Computed values

Ce2Rh2In in P4/mbm was studied in r²SCAN, where its max. atomic moment equals 0.22 μ_B, its μ_0M equals 0.05 T, its magnitude of the spin polarization at the Fermi level equals 22 % and its min(E_non-FM) − E_FM equals 0.0 meV per magnetic atom. Within r2SCAN+U, FeReO5 in C2/c is found to have a magnetic moment of 0.00 μB/atom. BaNiSe2 in P4/nmm was studied in r²SCAN, where its crystal density equals 5.84 g/cm³, its E_compound − E_competing phases equals 36 meV per atom, its cohesive energy equals 4.27 eV per atom and its DOS at E_F equals 0.25 per eV per atom. Within r²SCAN, Fe6C in C2/m is found to have a crystal density of 7.54 g/cm³, an E_compound − E_competing phases of 95 meV per atom, a cohesive energy of 4.99 eV per atom and a DOS at E_F of 0.43 per eV per atom. La2ICl2 in C2/m was studied in r2SCAN+rVV10, where its crystal density equals 4.75 g/cm³ and its cohesive energy equals 4.53 eV per atom. Within r²SCAN, Be3B2O6 in R3 is found to have a theoretical VBM–CBM gap of 7.87 eV. NaGeO(AsO4) in C2/c was studied in PBEsol, where its E_f equals -1.61 eV per atom. NaAcF4 in P3 was studied in r²SCAN, where its rigidity modulus equals 27 GPa and its elastic modulus equals 70 GPa. Cs2HfTe3 in Cmcm was studied in PBE, where its crystal density equals 4.91 g/cm³ and its cohesive energy equals 3.55 eV per atom. Within r2SCAN+rVV10, WO3 in Pnma is found to have a rigidity modulus of 59 GPa and an elastic modulus of 142 GPa. scheelite-type BaMoO4 was studied in r2SCANh, where its mean atomic volume equals 16.7 Å³/atom. Measurements on it find a volume of 16.67 Å³/atom (298 K, diffraction). RbGeBr3 in Ama2 was studied in r2SCAN+rVV10, where its magnetic moment equals 0.00 μB/atom. SrMn3O4 in I-42m was studied in r²SCAN, where its E_f equals -2.12 eV per atom. Within r²SCAN, Rb2Hg2MnS4 in C2/c is found to have a mean atomic volume of 27.1 Å³/atom. CsBeVS4 in I-4 was studied in r2SCAN+rVV10, where its theoretical direct band gap equals 1.53 eV. Y2Pt3Ge in P63/mmc was studied in r²SCAN, where its mean atomic volume equals 18.4 Å³/atom.